Simulation summary

We ran MACE-MPA-0 (machine-learned potential) on MnNbAs2 [P-3m1] (+1% biaxial strain in the (0001) plane) and found that its strain energy Es is 0.620 meV atom⁻¹ and its mean biaxial stress (tension positive) is 0.579 GPa.

When hexagonal NbMoN2 [P-6m2, hexagonal] (+1.6% [0001] uniaxial strain) is calculated with PW91, the mean density of states in a window of roughly ±0.2 eV centred on EF is 0.506 states/eV per atom and the mean Fermi speed is 3.588 10⁵ m/s.

We ran PBE+D3(BJ) on zinc-blende boron phosphide (-1.5% [111] uniaxial strain) and found that its static k value is 9.3. When unstrained BP (cubic, F-43m) is measured, the static permittivity is 11 (298 K).

When stannite-type CZTS (-2% [001] uniaxial strain) is calculated with GGA-PBE, the strain energy Es is 1.307 meV atom⁻¹ and the uniaxial stress (tension positive) is -0.971 GPa.

We ran GGA-PBE on tetragonal ordered Cd0.2Zn0.8S [I-4m2, tetragonal] (+3% isotropic strain within the (110) plane) and found that its volume per atom is 21.7 Å³ per atom.

When hexagonal ordered Si0.5Sn0.5 [P6_3mc, hexagonal] (P63mc starting geometry (form 1)) is calculated with GFN1-xTB (tight binding), the volume per atom is 27.5 Å³ per atom.

When hexagonal tungsten disulfide [P6_3/mmc, hexagonal] (+1% equibiaxial strain in (0001), other strain components zero) is calculated with DFT-LDA, the calculated minimum vertical band gap is 1.681 eV. Experimentally, unstrained WS2 (P63/mmc) has a smallest direct gap of 1.98 eV (300 K, A exciton transition energy, exciton binding not added).

We ran GGA-PBEsol on Ba2OS [R-3m] and found that its conduction-band effective mass is 0.46 m₀.

We ran GGA-PBE on a freestanding sheet of germanium selenide (same cell size and shape as GeS) and found that its ionization potential is 4.18 eV.

When tetragonal Sn2KCl5 [I4/mcm, tetragonal] is calculated with DFT-LDA, the conduction-band effective mass is 0.44 m₀.

We ran GGA-PBEsol on L12 Cu3Au and found that its mean density of states in a window of roughly ±0.2 eV centred on EF is 0.250 states/eV per atom and its mean Fermi speed is 8.994 10⁵ m/s.

When B2 RuSc (at p = 8 GPa) is calculated with TPSS, the volume per atom is 15.5 Å³ per atom. In the lab, RuSc (Pm-3m) at ambient pressure shows a volume of 16.43 Å³/atom (diffraction).